DFT results

formula	symmetry	case	experimental value	functional	remark	result
monoclinic TiFe₂O₅	C2/c	Mn substitutional on Fe (Mn_Fe), 1 in 8	undoped TiFe2O5 (Cmcm): band gap = 2.2 eV	DD-r²SCANH	-	calculated widest gap near the Fermi level 1.443 eV; calculated gap between filled and empty levels 1.443 eV; net spin moment of the cell 1 μB; largest spin moment on one atom 3.955 μB
MgCd5S2Te4	Cm	neutral Te vacancy (site 3 of 4), 24-atom cell	-	r2SCAN	-	calculated widest gap near the Fermi level 1.166 eV; calculated gap between filled and empty levels 1.166 eV
monoclinic PdTe₂O₅	C2/c	Nb substitutional on Te (Nb_Te), 1 in 8	-	MS2	-	calculated widest gap near the Fermi level 0.698 eV; calculated gap between filled and empty levels 0.000 eV
tetragonal TiAg₄Te₄	I4̄2m	Hf substitutional on Ti (Hf_Ti), 1 in 4	-	sX-LDA	-	calculated widest gap near the Fermi level 1.781 eV; calculated gap between filled and empty levels 1.781 eV
rhombohedral NiO	R3̄m	Re substitutional on Ni (Re_Ni), 1 in 14	undoped NiO (R-3m): band gap = 4.0 eV (powder, O K-edge x-ray emission and absorption)	MGGAC	-	calculated widest gap near the Fermi level 1.372 eV; calculated gap between filled and empty levels 0.000 eV
monoclinic HfGe₃O₈	C2/m	In substitutional on Ge (In_Ge) (site 2 of 2), 1 in 9	-	r2SCAN	-	calculated widest gap near the Fermi level 2.828 eV; calculated gap between filled and empty levels 0.000 eV
monoclinic Al₃In₅Sb₈	Pm	-	-	PBEsol	-	calculated widest gap near the Fermi level 0.216 eV; calculated gap between filled and empty levels 0.216 eV
trigonal Zn₇CdS₆Se₂	P3m1	neutral vacancy on the Zn sublattice (V_Zn) (site 4 of 7), 48-atom cell	-	optPBE-vdW	doubtful: the moment doesn't fit the electron count, so bands are partly filled on this k-mesh	calculated widest gap near the Fermi level 1.252 eV; calculated gap between filled and empty levels 0.000 eV
orthorhombic CoGeTe	Pbca	neutral vacancy on the Co sublattice (V_Co), 24-atom cell	undoped CoGeTe (orthorhombic, Pbca): band gap = 0.6 eV (approximate)	LC-ωPBE	-	calculated widest gap near the Fermi level 0.609 eV; calculated gap between filled and empty levels 0.000 eV
orthorhombic Sn₃SiO₈	Immm	neutral vacancy on the Sn sublattice (V_Sn) (site 1 of 2), 36-atom cell	-	HSE06	-	calculated widest gap near the Fermi level 1.659 eV; calculated gap between filled and empty levels 0.000 eV; net spin moment of the cell 4 μB; largest spin moment on one atom 0.565 μB
rhombohedral SnIn₂NiO₆	R3	-	-	HSE06	-	calculated widest gap near the Fermi level 2.564 eV; calculated gap between filled and empty levels 2.564 eV; largest spin moment on one atom 1.733 μB
langasite-type Ca₃Al₃Si₂NbO₁₄	-	Hg substitutional on Al (Hg_Al), 1 in 6	-	LDA	-	calculated widest gap near the Fermi level 2.905 eV; calculated gap between filled and empty levels 0.226 eV
trigonal ZnCd₅S₂Te₄	P3m1	-	-	HSE06	-	calculated widest gap near the Fermi level 1.030 eV; calculated gap between filled and empty levels 1.030 eV
Mg2HgZnTe4	P3m1	-	-	WC	-	calculated widest gap near the Fermi level 0.467 eV; calculated gap between filled and empty levels 0.467 eV
triclinic Hg₃Cd₃MgS₇	P1	Cu substitutional on Cd (Cu_Cd) (site 1 of 3), 1 in 6	-	HSEsol	-	calculated widest gap near the Fermi level 1.102 eV; calculated gap between filled and empty levels 0.000 eV
Hg3Zn2Te5	C2	Ag substituting for Hg (site 2 of 2), 1 in 9	-	HSE06	-	calculated widest gap near the Fermi level 0.792 eV; calculated gap between filled and empty levels 0.000 eV
monoclinic NbAlO₄	-	-	-	rVV10	-	calculated widest gap near the Fermi level 3.713 eV; calculated gap between filled and empty levels 3.713 eV
TiSiC2	P63mc	Sb substituting for Si, 1 in 8	-	optB88-vdW	-	calculated widest gap near the Fermi level 1.007 eV; calculated gap between filled and empty levels 0.000 eV
Ag2CO3	P21/m	Se substituting for C, 12.5% Se	Ag2CO3 (P21/m): optical gap = 2.36 eV (from a Tauc plot for an indirect gap, at an unstated temperature, by diffuse reflectance, on a powder)	DD-r²SCANH	-	calculated widest gap near the Fermi level 2.928 eV; calculated gap between filled and empty levels 2.928 eV
monoclinic In₂CdS₂Se₂	C2	-	In2CdS2Se2 (phase not stated): band gap = 1.95 eV (298 K)	r2SCAN	-	calculated widest gap near the Fermi level 1.662 eV; calculated gap between filled and empty levels 1.662 eV
tetragonal La₂GeMoO₈	I4̄	-	-	RS-DDH	-	calculated widest gap near the Fermi level 4.553 eV; calculated gap between filled and empty levels 4.553 eV
AgCd3PS6	Cc	neutral Li interstitial, 44-atom cell	-	r2SCAN	-	calculated widest gap near the Fermi level 1.742 eV; calculated gap between filled and empty levels 0.000 eV
orthorhombic VScO₄	Cmcm	-	VScO4 (I41/amd): optical gap = 3.49 eV (77 K, lowest band of the luminescence excitation spectrum)	r2SCAN	-	calculated widest gap near the Fermi level 3.442 eV; calculated gap between filled and empty levels 3.442 eV
PbO	P63mc	-	PbO (tetragonal, P4/nmm): band gap = 1.9 eV (indirect)	HSE06	-	calculated widest gap near the Fermi level 2.381 eV; calculated gap between filled and empty levels 2.381 eV
BaCoS2O8	C2/m	neutral Co interstitial, 36-atom cell	-	r²SCANh	doubtful	calculated widest gap near the Fermi level 1.475 eV
trigonal RhLiNa₂H₆	P3̄m1	-	-	evGW@r²SCAN	-	calculated widest gap near the Fermi level 5.833 eV; calculated gap between filled and empty levels 5.833 eV
InGa3Al4As8	Pm	-	-	r2SCAN	-	calculated widest gap near the Fermi level 1.224 eV; calculated gap between filled and empty levels 1.224 eV
monoclinic GaSc₃N₄	C2/m	Ge substitutional on Ga (Ge_Ga), 1 in 4	-	GAM	-	calculated widest gap near the Fermi level 0.576 eV; calculated gap between filled and empty levels 0.000 eV
trigonal TiZrHf₂S₈	P3m1	-	-	HSE06+D3(BJ)	-	calculated widest gap near the Fermi level 1.246 eV; calculated gap between filled and empty levels 1.246 eV
rhombohedral SbSeCl	R3̄m	-	-	HSE06+D3(BJ)	-	calculated widest gap near the Fermi level 1.277 eV; calculated gap between filled and empty levels 1.277 eV
monoclinic Zn₂SnCdO₄	Pm	In substitutional on Cd (In_Cd), 1 in 4	-	rVV10	doubtful: the moment doesn't fit the electron count, so bands are partly filled on this k-mesh	calculated widest gap near the Fermi level 0.614 eV; calculated gap between filled and empty levels 0.000 eV
chalcopyrite MgSiAs2	I-42d	Au substituting for Si, 1 in 8	undoped MgSiAs2 (I-42d): optical gap = 1.83 eV (at an unstated temperature)	optB88-vdW	-	calculated widest gap near the Fermi level 1.023 eV; calculated gap between filled and empty levels 0.000 eV